crystal & symmetry & system & experiment & functional & result \\
\hline
Zn4S3Te & I-42m & - & - & DFT-r2SCAN & static relative permittivity 9.4 \\
CdTe & - & [110] axis strained uniaxially by +1.5% & unstrained CdTe (F-43m): volume 34.01 Å³/atom (diffraction) & SCAN+rVV10 & cell volume per atom 34.6 Å^3/atom \\